Compound	Space group	Functional	Mean atomic volume [Å³ per atom]	experimental value
Hg3ZrS2Cl6	P21/c, No. 14	r2SCAN+rVV10	26	volume 26.16 Å³/atom (diffraction)